DFT results

When MgCu2O3 (Pmmn) is measured, the volume is 9.94 Å³/atom (diffraction).
Q: What does MACE-MPA-0 (machine-learned potential) give for MgCu2O3 (space group Pmmn)?
A: The cell volume per atom is 10 Å3/atom.

Task: estimate the vdW-DF result for HfZrPd4 (space group F-43m).
Answer: cell volume per atom 18 Å3/atom